rigid-ion Morse (force field) predicts that GeSiO₄ in Cmmm, orthorhombic (+2% biaxial strain parallel to (001)) has a ΔE vs. the undeformed cell of 9.562 meV per atom and a mean in-plane normal stress in the tension-positive convention of 8.089 GPa.
PBEsol gives GaAl2P2Sb in Imm2 a longitudinal sound velocity v_l (polycrystalline) of 5.823 km s⁻¹, a transverse wave speed c_T in a polycrystalline solid of 3.271 km s⁻¹ and a θ_D from elastic constants of 381.7 K.
PBEsol gives GeSi₅C₅Sn in P3m1, trigonal (+1.6% biaxial strain parallel to (0001)) a N(E) within ~0.4 eV of E_F of 0.115 states/eV per atom and a mean in-plane normal stress in the tension-positive convention of 4.939 GPa.
r2SCAN gives TaV5N3 in Cm a volumetric mass density of 8.112 g/cc, an avg. NN distance r_NN of 1.981 angstrom, a lattice constant a of 4.963 angstrom, a b-axis lattice constant of 8.556 angstrom, a cell length c of 4.607 angstrom and a conventional unit-cell parameter β of 91.39 deg.
SG4 predicts that HgCd₂MgSSe₃ in Pm, monoclinic has a longitudinal sound velocity v_l (polycrystalline) of 3.600 km s⁻¹, a transverse wave speed c_T in a polycrystalline solid of 1.627 km s⁻¹ and a θ_D from elastic constants of 182.2 K.
PBEsol gives Ru₃ZrC in Pm3̄m, cubic a lowest zone-center optical phonon frequency (negative if imaginary) of 164.4 cm-1, an electron-phonon coupling strength λ of 0.184 and an electron mean free path at 300 K of 21.19 nm.
PBEsol gives La4Te2Se2HF3 in Cm an arithmetic mean of the Voigt and Reuss shear moduli of 43.71 GPa, a VRH Young's modulus of 110.8 GPa, a highest zone-center phonon frequency of the computed cell of 946.3 cm-1, a formation energy referenced to the P6̄m2 phases of La₂TeSeH₂ and La₂TeSeF₂ of 2.838 meV per atom, a Poisson's ratio (Voigt–Reuss–Hill average) of 0.267 and a longitudinal sound velocity v_l (polycrystalline) of 4.580 km s⁻¹.
HSE06 predicts that ZrSrO₂Se in P4mm, tetragonal has a calculated lowest direct band-gap energy E_dir of 3.964 eV.
r2SCAN+D3(BJ)-ATM predicts that In₄AsPSb₂ in I4̄, tetragonal has a mean atomic volume of 30.5 Å³ per atom.
PBEsol predicts that SiO2 in Pnma has a calculated electronic band gap of 5.88 eV. Measurements on SiO2 (phase not stated) find a band gap of 9.0 eV (indirect).
HSE06 gives Al₃BP₃Sb in Amm2, orthorhombic a calculated lowest direct band-gap energy E_dir of 1.556 eV, a directionally averaged hole effective mass (harmonic mean) of 0.285 mₑ, an arithmetic mean of the Voigt and Reuss shear moduli of 56.60 GPa, a VRH Young's modulus of 140.6 GPa, a Poisson's ratio (Voigt–Reuss–Hill average) of 0.242 and a H_V (empirical estimate) of 8.546 GPa.
PBEsol predicts that Al₅As₄Sb in I4̄, tetragonal (under uniaxial strain of -0.8% in the [001] direction) has a mean atomic volume of 24.0 Å³ per atom.
r2SCAN predicts that Ti₂Nb₂CN₂ in Imm2, orthorhombic (lattice fixed to that of Nb₂Mo₂CN₂) has a bulk resistivity at room temperature of 46.9 uOhm cm.
HSE06 gives CuTlS in P4/nmm, tetragonal (lattice fixed to that of TlCuSe) a calculated lowest direct band-gap energy E_dir of 1.315 eV.
PBEsol gives Sn₂CdBeP₄ in I4̄, tetragonal a c13 of 53.99 GPa, a c33 of 110.0 GPa, a c44 of 50.33 GPa, a Poisson's ratio (Voigt–Reuss–Hill average) of 0.271, a longitudinal sound velocity v_l (polycrystalline) of 5.214 km s⁻¹ and a transverse wave speed c_T in a polycrystalline solid of 2.924 km s⁻¹.
mBEEF predicts that BiCaNa in F4̄3m, cubic has a mean atomic volume of 35.4 Å³ per atom.
SevenNet-l3i5+D3(BJ) (machine-learned potential) predicts that Rb2In2As2O in C2/m has a mean atomic volume of 27.2 Å³ per atom.
PBEsol predicts that AgRbO₂ in C2/c, monoclinic (remark: without LO-TO splitting) has a highest optical phonon frequency at Γ of 590 cm-1.
mBEEF predicts that CdNiYSi₂ in I4̄m2, tetragonal has a ΔE_f of -0.42 eV/atom.
PBEsol+DMFT gives AlAuTi in F4̄3m, cubic a largest lasting magnetic moment of any d shell in the paramagnetic regime of 0.004 μ_B and a largest instantaneous d-shell magnetic moment of 1.638 μ_B.
HSE06+D3 predicts that F in Cmce (at 1 GPa) has a cell length c of 6.603 angstrom, a volumetric mass density of 2.272 g/cc, an avg. NN distance r_NN of 1.389 angstrom, a minimum first-shell coordination distance d_min of F of 1.389 angstrom and a first-shell F bond distance (max.) of 1.389 angstrom. In the lab, F2 (solid) at ambient pressure shows a density of 1.9 g/cm³.
HSE06 predicts that Au₂Nb in Cmcm, orthorhombic has a N(E) within ~0.2 eV of E_F of 0.346 states/eV per atom.
r2SCAN gives MgZnSeS in P1 a static dielectric constant of 9.0.
r2SCAN+D3(BJ) predicts that CuC₂N₃ (copper(I) dicyanamide) in Cmcm, orthorhombic (remark: without LO-TO splitting) has a highest optical phonon frequency at Γ of 2405 cm-1. Measurements on CuC2N3 (Cmcm) find a highest zone-centre phonon of 2294 cm⁻¹ (powder, Raman and infrared spectroscopy).